First-principles data

Task: estimate the HSE06 result for Mn3As2O8 in P-1 (remark: not the ground state).
Answer: volume per atom 13.3 Å3/atom
Experiment gives Mn3As2O8 (P21/c) a volume of 13.09 Å³/atom (296 K, diffraction).